Computed values

At the DFT (PBE) level, KGdMo2O6 [P4/mmm] shows a mean atomic volume of 12.5 Å³/atom.

At the DFT (PBE) level, Zn3STe2 [C222] (+2.4% biaxial strain in (001), no Poisson relaxation) shows a directionally averaged hole effective mass (harmonic mean) of 0.212 m₀, a ΔE vs. the undeformed cell of 9.933 meV atom⁻¹ and an avg. in-plane stress (+ = tension) of 2.336 GPa.

At the RPBE level, Ti5TaC4 [P3m1] shows a density of electronic states g(E) within roughly 0.2 eV on either side of the Fermi level of 0.497 states/eV per atom, a DOS spin polarization near E_F of 18.83 % and a largest local magnetic moment (spin contribution) of 0.206 μB.

According to DFT (PBEsol), SrBaO2 [R-3m] (at 4 GPa) has a calculated minimum direct band gap of 2.487 eV.

According to DFT (PBEsol), low cristobalite (silica) ((001)-plane biaxial strain: -0.75%) (remark: without LO-TO splitting) has a highest phonon wavenumber at q = 0 (without LO–TO splitting) of 1181 1/cm. In experiments on unstrained SiO2 (P41212), the highest zone-centre phonon is 1196 cm⁻¹ (powder, infrared spectroscopy).

At the GLLB-SC level, an atomically thin sheet of W3S5Se (uniaxially strained by +1.5% along a shortest lattice vector) (remark: doubtful) shows a directionally averaged hole effective mass (harmonic mean) of 1.997 m₀.

At the MACE-MPA-0 (machine-learned potential) level, YSc4In3N8 [Pm] (-1% biaxial strain in the (001) plane) shows a ΔE vs. the undeformed cell of 3.039 meV atom⁻¹ and an avg. in-plane stress (+ = tension) of -3.976 GPa.

At the GFN1-xTB (tight binding) level, AlB4N5 [R3m] shows a wavenumber of the lowest-lying optical phonon at the Brillouin zone centre (negative if imaginary) of 162.7 1/cm.

According to DFT (PBE), yavapaiite-type BaSnP2O8 (-1.5% [010] uniaxial strain) has a calculated energy band gap of 3.75 eV. Measurements on unstrained BaSnP2O8 (C2/m) find an optical gap of 3.65 eV (UV absorption edge, UV-Vis absorption).

According to PET-MAD-S 1.6+D3(BJ) (machine-learned potential), AlB5N6 [Amm2] has a formation energy of -1.16 eV per atom.

According to DFT (PBEsol), gallium phosphide (GaP) [R-3m] (+2% biaxial strain in (11-20), no Poisson relaxation) (remark: without LO-TO splitting) has a highest phonon wavenumber at q = 0 (without LO–TO splitting) of 434 1/cm. Measurements on unstrained GaP (zinc blende, F-43m) find a highest zone-centre phonon of 367.3 cm⁻¹ (300 K, Raman scattering).

According to DFT (PBE), TiRuO4 [P-42_1m] (+0.5% [001] uniaxial strain) has a density of electronic states g(E) within roughly 0.4 eV on either side of the Fermi level of 0.528 states/eV per atom, a ΔE vs. the undeformed cell of 0.137 meV atom⁻¹ and a tension-positive uniaxial stress of 0.850 GPa.

At the DFT (PBEsol) level, Ni4GeSi3 [Pm] shows an a-axis length of 5.193 Å, a b-axis lattice constant of 3.336 Å, a c-axis lattice parameter of 5.609 Å, a calculated density of 6.692 g cm⁻³, an average nearest-neighbor distance of 2.280 Å and a lattice parameter β (conventional cell) of 90.08 degrees.

According to DFT (r2SCAN), barium indate (Ba2In2O5) [I4/mmm] (remark: doubtful: it includes the strain energy of another functional's geometry) has a formation energy of -2.20 eV per atom.

At the DFT (PBEsol) level, Sn4S5Se3 [Cm] ((001)-plane biaxial strain: -2.4%) (remark: doubtful: the gap is so narrow that the bands may be inverted) shows an average electron effective mass of 0.27 m₀.

According to DFT (PBE), Ge2Sn [Imm2] (remark: doubtful) has a density of electronic states g(E) within roughly 0.2 eV on either side of the Fermi level of 0.059 states/eV per atom.

According to DFT (r2SCAN), W2MoReS8 [Pmm2] has a density of electronic states g(E) within roughly 0.4 eV on either side of the Fermi level of 0.220 states/eV per atom.

According to DFT (PBE), ScSnSe2I [I-4m2] (+2% uniaxial strain along [001]) (remark: doubtful) has an average ε_∞ of 11.65 and a long-wavelength refractive index n_∞ averaged over polarisation directions of 3.413.

At the HSE06@PBE level, SrGaSnH [P3m1] shows a calculated energy band gap of 0.88 eV.

At the SevenNet-l3i5 (machine-learned potential) level, a sheet of HfTiSe2Te2 (+1.5% uniaxial strain along a shortest lattice vector) shows a ΔE vs. the undeformed cell of 1.116 meV atom⁻¹ and a 2D uniaxial stress σ (positive in tension) of 0.569 N/m.

At the WC level, magnesium germanium nitride (MgGeN2) [P3m1] shows a mean atomic volume of 12.0 Å³/atom.

At the rVV10 level, Sn2Pb5Si [R3m] (remark: doubtful: it includes the strain energy of another functional's geometry) shows a formation energy of 0.31 eV per atom.

At the DFT (PBE) level, NaLiB2Br8 [Amm2] (remark: doubtful: it includes the strain energy of another functional's geometry) shows a formation energy of -1.12 eV per atom.

At the DFT (PBE) level, In3Na5O4 [Cmmm] (at 5 GPa) shows a density of electronic states g(E) within roughly 0.4 eV on either side of the Fermi level of 0.258 states/eV per atom.